| Compound | Space group | Case | lab value | Theory | Result |
|---|---|---|---|---|---|
| tetragonal TlInTe2 | I4/mcm | - | - | GGA-PBEsol | shear modulus (VRH average) 15.69 GPa; polycrystalline Young's modulus (Hill) 39.42 GPa; elastic stiffness constant C11 40.61 GPa; elastic stiffness constant C12 17.69 GPa; elastic stiffness constant C13 16.75 GPa |
| ordered Hg0.4Cd0.6S0.6Se0.4 | R3m | - | - | r²SCAN | calculated direct gap E_g,dir 0.354 eV |
| KInBa2Br6 | R3 | - | - | SCAN0 | calculated direct gap E_g,dir 5.421 eV |
| Sr2CaNAs | Imma | - | - | BLYP+D3 | m_e* 0.15 mₑ |
| TaSn2SSe5 | P3m1 | -0.75% biaxial strain in the (0001) plane | - | rev-vdW-DF2 | near-Fermi-level density of states (DOS, window half-width ≈ 0.2 eV) 0.276 states/eV per atom; energy difference ΔE with respect to the unstrained lattice 1.170 meV atom⁻¹; ⟨σ_∥⟩ (tension positive) -1.047 GPa |
| KBiSeTe | R3m | - | - | LDA | average volume per atom 32 Å3/atom |
| MnB2 | P6/mmm | +1.2% uniaxial strain along [0001] | unstrained MnB2 (P6/mmm): ordered moment = 2.6 μB (powder, for Mn, neutron diffraction) | GGA-PBEsol | near-Fermi-level density of states (DOS, window half-width ≈ 0.4 eV) 0.272 states/eV per atom; highest spin magnetic moment among all atomic sites 2.201 μ_B; MAE per atom (> 0 for easy axis) -0.023 meV atom⁻¹; E_MCA/V (easy axis positive) -0.485 MJ/m³; M_orb for the most magnetic atomic species 0.007 μ_B; energy difference ΔE with respect to the unstrained lattice 1.002 meV atom⁻¹ |
| Cu2HgPbSeTe3 | Cm | - | - | SevenNet-0 (machine-learned potential) | shear modulus (VRH average) 6.96 GPa; polycrystalline Young's modulus (Hill) 19.69 GPa; Voigt-Reuss-Hill Poisson ratio ν_VRH 0.415; longitudinal acoustic velocity (polycrystalline average) 2.693 km s⁻¹; S-wave velocity of the polycrystalline material 1.026 km s⁻¹; Debye characteristic temperature from elastic data 109.9 K |